DFT results

DFT (PBEsol) run on InGaP2 (space group P3m1), +3% biaxial strain in the (0001) plane, other dimensions held (remark: doubtful: the gap is so narrow that the bands may be inverted) finished: effective mass of electrons = 0.14 m_e; vs experimental value: InGaP2 (alloy, F-43m): electron mass = 0.092 m_e (film, optically detected cyclotron resonance)
r2SCAN meta-GGA run on NaSrTiNbO6 (space group F-43m) finished: heat of formation = -3.1 eV/atom